Within r2SCAN+rVV10, SbTeI (C2/m) is found to have a volume per atom of 35.7 Å3/atom. In experiments on it, the volume is 34.63 Å³/atom (diffraction).